First-principles data

1. Nb7Fe4Ge2 (C2/m, #12): r2SCAN meta-GGA volume 15 Å³/atom
2. NaMnRuF6 (P4_2nm, #102): r2SCANh volume 13 Å³/atom
3. YZnGaO4 (P4_122, #91): r2SCAN meta-GGA volume 12 Å³/atom
4. Nd2Tb4O8(O2) (P2_1/c, #14): r2SCAN+rVV10 volume 15 Å³/atom
5. Si3BN5 (P-62c, #190): r2SCAN meta-GGA volume 10 Å³/atom
6. Nd2Fe3CoSi4 (P4/nmm, #129): r2SCAN meta-GGA volume 16 Å³/atom
7. B2O2S (P2_1/c, #14): r2SCAN+rVV10 volume 14 Å³/atom
8. TiMoPt2 (P2_1/m, #11): r2SCAN meta-GGA volume 15 Å³/atom
9. FeNb5O14 (P1, #1): r2SCAN meta-GGA volume 14 Å³/atom
10. Ca2SnI3 (R-3m): r2SCAN+rVV10 volume 38 Å³/atom
11. La3Rh2Pt (P21/m), no spin: r2SCAN meta-GGA volume 25 Å³/atom
12. NiGe2O5 (P-1, #2): r2SCAN+U volume 10 Å³/atom
13. La2TiWS6 (P2_1/m, #11): r2SCAN+rVV10 volume 20 Å³/atom
14. Co3AuO6 (P2/m, #10): r2SCAN+U volume 13 Å³/atom
15. TcAg2Zn (P-3m1, #164): r2SCAN meta-GGA volume 16 Å³/atom
16. BaFe2As2 (I4/mmm): r2SCAN meta-GGA volume 22 Å³/atom [measured: volume = 20.43 Å³/atom (293 K, diffraction)]
17. MgHg3O4 (C2, #5): r2SCAN+rVV10 volume 15 Å³/atom
18. ScNbSe4 (P2, #3): r2SCAN+rVV10 volume 24 Å³/atom
19. K2AgMg4Ga4NOF24 (Pm, #6): r2SCAN meta-GGA volume 14 Å³/atom
20. AlIrO3 (P2_1/c, #14): r2SCAN meta-GGA volume 10 Å³/atom
21. Mo3Mn2Ru4Zn2Al (I4/mmm, #139): r2SCAN meta-GGA volume 14 Å³/atom
22. In3WO6 (P4mm, #99): r2SCAN meta-GGA volume 16 Å³/atom
23. Al2NbVTe6 (P-1, #2): r2SCAN+rVV10 volume 29 Å³/atom
24. Fe4W2O9 (C2/c, #15): r2SCAN+U volume 11 Å³/atom
25. ScTi6Mn8AlH2 (P4/mmm, #123): r2SCAN meta-GGA volume 14 Å³/atom
26. Sc2CS (R-3m): r2SCAN+rVV10 volume 15 Å³/atom
27. MnPdPt (Pmmm): r2SCAN meta-GGA volume 15 Å³/atom
28. TeSO (Pbca): r2SCAN+rVV10 volume 20 Å³/atom
29. Sr2LaScO5 (Ccce), no spin: r2SCAN meta-GGA volume 16 Å³/atom
30. Hf5C2 (Cm): r2SCAN meta-GGA volume 17 Å³/atom
31. MgAlAsTe (P3m1, #156): r2SCAN+rVV10 volume 25 Å³/atom
32. Nb2Te5 (P2_1/m, #11): r2SCAN+rVV10 volume 28 Å³/atom